Calculations on Co3ZnC in Pm-3m with PBE yield a theoretical band gap of 0.00 eV.
With embedded-cluster CASCI(3,5) on r2SCAN orbitals, we obtain for Cr³⁺-activated Cs2NaInF6 under 3 GPa a ²E level of 1.957 eV, a ⁴T2 absorption of 1.737 eV and an emission energy of 1.380 eV.
With r2SCAN, we obtain for ZnAc2O4 in I4/mmm a volume of 16.1 Å³/atom.
Calculations on VSrLiS4 in No. 82 with HSE06 yield a theoretical band gap of 1.65 eV.
With r2SCAN, we obtain for Pb2BiF7 in I4 a density of 8.22 g/cm³ and an energy above competing phases of -3 meV/atom.
With r2SCAN+U+rVV10, we obtain for FeCa2O3Br in No. 129 a density of 4.07 g/cm³ and an energy above competing phases of -4 meV/atom.
Calculations on Au2Os3Hf4Na in No. 123 with r2SCAN yield a volume of 18.4 Å³/atom.
As measured, As2Te3 (C2/m) has a cohesive energy of 2.64 eV per atom (heats of formation). As measured, As2Te3 (monoclinic, C2/m) has a density of 6.25 g/cm³. With r2SCAN, we obtain for rhombohedral diarsenic tritelluride a density of 5.99 g/cm³, an energy above competing phases of 27 meV/atom and a cohesive energy of 2.48 eV/atom.
Calculations on SnZrTh in No. 139 with r2SCAN+rVV10 yield a theoretical band gap of 0.00 eV.
With r2SCAN, we obtain for olivine-type Ca2SiSe4 a net moment of 0.00 μB/atom.
Calculations on Ca2SbI in No. 166 with HSE06 yield a theoretical least direct gap of 2.19 eV.
Calculations on CaPoO3 in R-3 with r2SCAN yield a net moment of 0.00 μB/atom.
In the lab, NaNO2 (Imm2) shows a volume of 13.00 Å³/atom (30 K, diffraction). With r2SCAN, we obtain for sodium nitrite in No. 14 a volume of 12.9 Å³/atom.
Calculations on TiYKO4 in No. 113 with r2SCAN+rVV10 yield a net moment of 0.00 μB/atom.
Calculations on ZrC (B1) at C richness 0.6 with our DFT code (PBE, five facets) yield a share of {100} facets of 95.4 %, a mean work function of 4.10 eV, a spread of the work function of 76 meV and a mean surface stress of 2.66 N/m.
With VASP (PBEsol), we obtain for WS2:Nb (N_Nb = 10^19.3 cm⁻³, T_growth = 1100 °C, anion share = 0.9) a log10 of the holes per cm³ of 18.72 and a supersaturation of -1.08 eV.